{"compound": "LiHS", "space_group": "Pmc21", "system": "-1% uniaxial strain along [010]", "method": "GGA-PBEsol", "computed Eg [eV]": 3.33}
{"compound": "PtAgCu2", "space_group": "P4/mmm", "method": "EAM (force field)", "remark": "doubtful: it relaxed to a cell whose proportions differ from the given one's by over 8%", "lowest Γ-point phonon frequency excluding acoustic modes (imaginary reported as negative) [cm⁻¹]": -52.60}
{"compound": "Ti4SSe7", "space_group": "P3m1", "method": "r2SCAN+D3(BJ)", "volume per atom [Å³ per atom]": 21.7}
{"compound": "InB4N5", "space_group": "R3m", "method": "GGA-PBEsol", "D(E) averaged from about 0.2 eV below to about 0.2 eV above EF [states/eV per atom]": 0.203}
{"compound": "wurtzite AlN", "space_group": "P63mc", "method": "GGA-PBE", "computed Eg [eV]": 4.17, "experimental value": "band gap 6.2 eV (2H, 300 K)"}
{"compound": "GeSiN2O", "space_group": "Cm", "system": "-1.5% biaxial strain in the (001) plane", "method": "DFT-LDA", "lattice parameter a [Å]": 5.515, "cell length b [Å]": 8.905, "unit-cell parameter c [Å]": 4.976, "ρ [g/cm3]": 3.934, "mean nearest-neighbour distance [Å]": 1.694, "shortest Si–neighbor distance in the first coordination shell [Å]": 1.618}
{"compound": "Ni₃Fe", "space_group": "Pmmn, #59", "method": "GGA-PBE", "volume per atom [Å³ per atom]": 11.1, "experimental value": "Ni3Fe (Pm-3m): volume 11.14 Å³/atom (diffraction)"}
{"compound": "monoclinic sodium hydroxide", "system": "+0.75% biaxial strain in the (010) plane", "method": "GGA-PBEsol", "effective mass of electrons [m_e]": 0.46}